| compound | space group | system | theory | remark | result | expt. |
|---|---|---|---|---|---|---|
| PtK2C6N6 | P-31m, no. 162 | Ga(C) center, 1 in every 18 substituted | HSE | doubtful | calculated widest gap near the Fermi level 2.598 eV | - |
| ordered Cs1.5Rb0.5S | P-4m2, no. 115 | Se(S) center, 1 in every 16 substituted | DD-r2SCANH | - | calculated widest gap near the Fermi level 3.952 eV; calculated gap between filled and empty levels 3.952 eV | - |
| TiZrBa2O6 | Fm-3m, no. 225 | Li(i)^× center, supercell size: 40 atoms | r²SCAN | - | calculated widest gap near the Fermi level 2.958 eV; calculated gap between filled and empty levels 0.000 eV | undoped TiZrBa2O6 (alloy, Pm-3m): band gap 3.3 eV (diffuse reflectance) |
| Pb2CaSrTe4 | P2/m, no. 10 | Pb(i)^× center, supercell size: 32 atoms | HSE | - | calculated widest gap near the Fermi level 1.053 eV; calculated gap between filled and empty levels 1.053 eV | - |
| V2Mg2O7 | C2/m, no. 12 | Vac(O)^× center (2-fold site), supercell size: 33 atoms | GGA-PBEsol | doubtful | calculated widest gap near the Fermi level 2.160 eV | - |
| MgCdZn2Se4 | Pmm2 | - | r²SCAN | - | calculated widest gap near the Fermi level 1.819 eV; calculated gap between filled and empty levels 1.819 eV | - |
| Li2SO4 | Cmcm, no. 63 | V(S)^× center, supercell size: 42 atoms | GGA-PBEsol | - | calculated widest gap near the Fermi level 2.494 eV; calculated gap between filled and empty levels 2.494 eV | - |
| corundum-type In2O3 | - | Au(In) center, 6.25% Au doping | HSE | - | calculated widest gap near the Fermi level 1.612 eV; calculated gap between filled and empty levels 1.612 eV; net spin moment of the cell 2 μB; largest spin moment on one atom 0.943 μB | undoped In2O3 (rhombohedral (corundum-type), from the matched diffraction card and hexagonal indexing, R-3c): optical gap 3.08 eV (powder, UV-visible absorption) |
| AlGa4InSb6 | P2, no. 3 | - | evGW0@r2SCAN | - | calculated widest gap near the Fermi level 1.008 eV; calculated gap between filled and empty levels 1.008 eV | - |
| rhombohedral graphite (C) | R-3m | Cl substituting for C, 1.56% Cl | rVV10 | - | calculated widest gap near the Fermi level 0.284 eV; calculated gap between filled and empty levels 0.000 eV | undoped C (phase not stated): band gap 5.4 eV |
| RbC | Pnma, no. 62 | - | HISS | - | calculated widest gap near the Fermi level 5.475 eV; calculated gap between filled and empty levels 5.475 eV | - |
| BaV2O6 | C2/m | F substituting for O (site 2 of 3), 1 in 36 | CAM-B3LYP | doubtful | calculated widest gap near the Fermi level 3.630 eV; calculated gap between filled and empty levels 3.630 eV | - |